DFT results

PdNi2Sn4 (C2/m) | GGA-PBEsol | density of states within about 0.2 eV of the Fermi level 0.378 states/eV per atom | shear modulus (Hill average) 48.82 GPa | Young's modulus (Hill average) 128.1 GPa | Poisson's ratio (Hill average) 0.312 | longitudinal speed of sound in a polycrystal 4.456 km/s | transverse speed of sound in a polycrystal 2.329 km/s
Ga₆PAs₅ (#25), Sn-for-Ga substitution (site 1 of 4), 1 in 24 | r²SCAN | calculated widest gap near the Fermi level 0.922 eV | calculated gap between filled and empty levels 0.000 eV
CdHg₂ZnTe₄ (#1), neutral vacant Cd site, 32-atom cell, from the pure elements | GGA-PBEsol | defect formation energy 1.97 eV
TeSe₂ (#12), sheet, 2 layers | HSE06+D3 | calculated band gap 1.66 eV
CdInSbSe (#160) | PET-OMat-S (machine-learned potential) (remark: without LO-TO splitting) | top optical phonon 172 cm-1
Ag₂SiSe₃ (#36), (100)-oriented surface, 12.0 Å film | HLE16 | electron affinity 5.13 eV
Cs₃F₂Cl (#164), (101̄0)-oriented surface, 7.6 Å film | r²SCAN+rVV10 | surface energy 0.41 J/m2
Na2TlPS4 (I-42m), (100) surface, 10.6 Å film | HSE | ionization energy 6.16 eV
WPt₃ (#194) | r²SCAN | density 20.83 g/cm³ | mean distance to the nearest neighbour 2.703 Å | lattice constant a 5.530 Å | lattice constant c 4.630 Å | mean distance from Pt to its 12 nearest neighbours 2.793 Å
Ti₂Te₃ (#12), (100)-oriented surface, 6.0 Å film | HISS | electron affinity 4.25 eV
Ag₂CuAl₄ (#44), (010)-oriented surface, 9.6 Å film | r²SCAN (remark: doubtful) | density of states within about 0.2 eV of the Fermi level 0.383 states/eV per atom
Lu2TlF7 (Cmmm) | HSE | lattice constant a 6.922 Å | lattice constant b 11.28 Å | lattice constant c 4.297 Å | density 6.801 g/cm³ | mean distance to the nearest neighbour 2.263 Å | shortest distance between two atoms 2.151 Å
L12 TiPt₃ (#221) | r²SCAN | volume 15.1 Å³/atom; vs experiment: volume 14.80 Å³/atom (diffraction)
BaLaCuS₃ (#11), (010)-oriented surface, 8.1 Å film | AM05 | ionization energy 3.92 eV
NbW2MoS8 (P1), Bi substituting for W (site 1 of 2), 1 in 6 | GFN1-xTB (tight binding) | density of states within about 0.4 eV of the Fermi level 0.287 states/eV per atom
Hf₃Zr₂S₄Se₆ (#8), sheet, 2 layers | r²SCAN+D3(BJ) | hole mass (harmonic mean over directions) 0.222 m_e